First-principles data

DFT (r2SCAN) run on Al₂H₃F₃ (P1, #1) finished: formation energy from the elements = -1.93 eV atom⁻¹
DFT (r2SCAN) run on NaPbLaSn(P₂S₆)₂ (P1, #1) finished: formation energy from the elements = -0.81 eV atom⁻¹
DFT-PBEsol run on Rb₄Bi₃SbF₁₆ (P1, #1) finished: formation energy from the elements = -2.56 eV atom⁻¹
r2SCAN+rVV10 run on hexagonal Li₃P (P6₃/mmc, #194) finished: formation energy from the elements = -0.79 eV atom⁻¹
hybrid DFT (HSE06) run on magnesium beryllium telluride (MgBeTe₂) (I4̄2d, #122) finished: formation energy from the elements = -0.73 eV atom⁻¹
r2SCAN+rVV10 run on ordered NaIn₀.₇₅Al₀.₂₅Te₂ (P4̄2m, #111) finished: formation energy from the elements = -0.75 eV atom⁻¹
DFT (r2SCAN) run on TiTa2Nb3Sn2 (C2) finished: formation energy from the elements = -0.18 eV atom⁻¹
hybrid DFT (HSE06) run on CsGaSBr₂ (C2/m, #12) finished: formation energy from the elements = -1.33 eV atom⁻¹
DFT (r2SCAN) run on Be5Te3Se2 (I-4m2) finished: formation energy from the elements = -0.62 eV atom⁻¹
DFT (r2SCAN) run on YB₂C₃ (Cmmm, #65) finished: formation energy from the elements = -0.39 eV atom⁻¹
DFT (r2SCAN) run on PtSbAs (P2₁3, #198) finished: formation energy from the elements = -0.54 eV atom⁻¹
DFT (r2SCAN) run on ZrNb3O (P4/nmm) finished: formation energy from the elements = -1.08 eV atom⁻¹
DFT (r2SCAN) run on yttrium fluoride (YF₃) (P3̄c1, #165) finished: formation energy from the elements = -4.46 eV atom⁻¹; vs experiment: YF3 (Pnma): formation enthalpy = -1718.8 kJ/mol (298 K)
hybrid DFT (HSE06) run on gallium selenide (GaSe) (Fd3̄m, #227) finished: formation energy from the elements = -0.61 eV atom⁻¹; vs experiment: GaSe (phase not stated): formation enthalpy = -145 kJ/mol (single crystal, 298.15 K, combustion and synthesis calorimetry)
DFT (r2SCAN) run on CuHfZr₃Ta₃O₁₆ (P1, #1) finished: formation energy from the elements = -3.18 eV atom⁻¹
DFT (r2SCAN) run on lithium yttrium fluoride (LiYF₄) (P4/nbm, #125) finished: formation energy from the elements = -4.04 eV atom⁻¹
DFT (r2SCAN) run on cesium gallium phosphide (CsGaP) (P4₂/mcm, #132) finished: formation energy from the elements = -0.38 eV atom⁻¹
DFT (r2SCAN) run on intermetallic Li₂Pt₃Ga (P3̄m1, #164) finished: formation energy from the elements = -0.73 eV atom⁻¹
DFT (r2SCAN) run on radium telluride (RaTe) (Fm3̄m, #225) finished: formation energy from the elements = -2.01 eV atom⁻¹
DFT (r2SCAN) run on Sr₃AgHBrF₃ (Imm2, #44) finished: formation energy from the elements = -2.59 eV atom⁻¹
DFT (r2SCAN) run on intermetallic NbW₂ (I4/mmm, #139) finished: formation energy from the elements = -0.06 eV atom⁻¹
hybrid DFT (HSE06) run on tungsten oxide (WO₃) (Iba2, #45) finished: formation energy from the elements = -2.08 eV atom⁻¹; vs experiment: WO3 (P21/c): formation enthalpy = -842.9 kJ/mol
r2SCAN+rVV10 run on NiPS₃ (C2/m, #12) finished: formation energy from the elements = -0.43 eV atom⁻¹
DFT (r2SCAN) run on intermetallic Pd₃Ga (Pm3̄m, #221) finished: formation energy from the elements = -0.45 eV atom⁻¹
DFT (r2SCAN) run on barium aluminum silicide (Ba₃Al₇Si₁₆) (P4̄3n, #218) finished: formation energy from the elements = -0.14 eV atom⁻¹
DFT-PBEsol run on V3P2S (P63/mmc) finished: formation energy from the elements = -0.99 eV atom⁻¹
DFT (r2SCAN) run on CaAs₂P (P1̄, #2), no spin finished: formation energy from the elements = -0.70 eV atom⁻¹
DFT (r2SCAN) run on Zn5Ga3Al3 (R3m) finished: formation energy from the elements = 0.06 eV atom⁻¹
r2SCAN+rVV10 run on barium lead vanadium oxide (BaPbV₂O₇) (P2₁, #4) finished: formation energy from the elements = -2.65 eV atom⁻¹
r2SCAN+rVV10 run on cesium sodium antimonide (Cs₂NaSb) (R3m, #160) finished: formation energy from the elements = -0.55 eV atom⁻¹
DFT (r2SCAN) run on LaBeSbO5 (C2/c) finished: formation energy from the elements = -2.63 eV atom⁻¹
DFT (r2SCAN) run on PbPt2GaAl3O11 (P63mc) finished: formation energy from the elements = -1.97 eV atom⁻¹